According to PET-OMAD-S (machine-learned potential), CdZn3Se4 [R3m] (at 3 GPa) has an atomic volume of 22.7 A^3/atom.
At the LDA level, trigonal ReMoS3Te [No. 156] (under an applied pressure of 3 GPa) shows an atomic volume of 17.3 A^3/atom.
Measurements on Lu2WO6 (P2/c) find a volume of 11.96 Å³/atom (300 K, diffraction). At the rev-vdW-DF2+U level, tetragonal Lu2WO6 [No. 121] shows an atomic volume of 13.7 A^3/atom.
According to SevenNet-0 (machine-learned potential), monoclinic YScN2 [No. 12] has an atomic volume of 13.2 A^3/atom.